Simulation summary

crystal	space group	case	observed	method	remark	theoretical VBM–CBM gap [eV]
In2AlSb3	I4/mmm	-	-	r2SCAN-L	-	0.00
K2ZrCu2S4	C2/m	-	-	SG4	doubtful: the gap is so narrow that the bands may be crossed or inverted	0.03
WIr	Cmmm	shear strain of +1.5% between the [001] and [100] directions	-	r2SCAN+rVV10	-	0.00
TiPt2SSe5	P3m1	(0001) in-plane biaxial strain of +2%	-	HSE06+D3(BJ)	-	0.00
Pb2TiBiSe6	R-3	(0001) in-plane biaxial strain of -1%	-	r2SCAN meta-GGA	-	0.00
Cd2AlIn3Se8	R-3m	-	-	BEEF-vdW	-	0.48
TiIr2	Cmcm	-	-	LDA (VWN)	-	0.00
Mg2Hg3S4Se	Imm2	-	-	DD-r2SCANH	-	1.59
SnSe	Pm-3m	-	SnSe (orthorhombic Pnma layered): band gap 0.94 eV (powder, 300 K, diffuse reflectance)	HSE06 hybrid DFT	-	0.00
WN	Pnma	-	-	HSE06 hybrid DFT	-	0.00
VNiSi	Pnma	-3% (010) biaxial strain, out-of-plane dimension fixed	-	DFT (PBEsol)	-	0.00
Na2MoF6	P-31m	+0.75% biaxial strain in the (10-10) plane	-	HSE06 hybrid DFT	-	2.27
Cd6SnS3Se4	Cm	on the lattice of Pb6SnS3Se4	-	HSE06 hybrid DFT	-	1.35
Y2CuAgSe4	Pm	-	-	PBE0-1/3	-	3.47
Na3Ba3As2Bi	P-62m	at p = 1.5 GPa	-	BEEF-vdW	-	0.84
lithium hexahydridoplatinate(IV)	Fm-3m	[110] axis strained uniaxially by +1%	-	DD-RSH-CAM	-	4.60